Simulation summary

Hf2ZrMoN4 in P2/m / optB86b-vdW / theoretical E_gap 0.00 eV
TiGeSi in Fdd2 / DFT-PBEsol / enthalpy of formation -0.57 eV/atom
Sn2WMoS8 in Pmm2, +3% uniaxial strain along [100], other dimensions held / r²SCAN+rVV10 (remark: doubtful: a control may not isolate what it is meant to, or may not be quite as described) / near-Fermi-level density of states (DOS, window half-width ≈ 0.4 eV) 0.283 states/eV per atom
Fe4N in P-43m / DFT (LDA) / near-Fermi-level density of states (DOS, window half-width ≈ 0.2 eV) 1.184 states/eV per atom
cubic RbPbI3 in Pm-3m, same cell size and shape as CsPbI3 / MS2 / electron effective mass m* 0.16 m₀
CoPtNi2 in Pmmm / DFT-PBE / volume 12.2 A^3/atom
InAgB2C2 in P-3m1 / PET-OMat-S (machine-learned potential) / enthalpy of formation 0.36 eV/atom
Sr2BiTaO6 in Pmm2 / rev-vdW-DF2 / enthalpy of formation -2.61 eV/atom
PdS2 in P63/mmc / optB88-vdW (remark: doubtful: it includes the strain energy of another functional's geometry) / energy difference ΔE with respect to the Pbca phase 362.5 meV/atom
BaSnN2C2S2Cl2 in Pm, -0.8% biaxial strain in the (001) plane / DFT-PBE (remark: doubtful) / directionally averaged hole effective mass (harmonic mean) 0.927 m₀
BaSrHf2O6 in P4/mmm, +3% (001) biaxial strain, out-of-plane dimension fixed / DFT-r2SCAN (remark: doubtful) / strain energy per atom 31.22 meV/atom
β-GaSe in P63/mmc / GLLB-SC / theoretical minimum direct band gap 1.585 eV; vs experimental value: smallest direct gap 1.97 eV (powder, diffuse reflectance)